formula; space group; case; functional; lattice thermal conductivity along c at 300 K by the Boltzmann equation in HSE06 [W/(m K)]; experimental value
Cu7Na5O6; Immm; temperature: 300; HSE06 hybrid DFT; 1.90; -
β-Lu2Si2O7; -; temperature: 300; HSE06 hybrid DFT; 9.76; thermal conductivity 4.4 W/(m K) (295 K)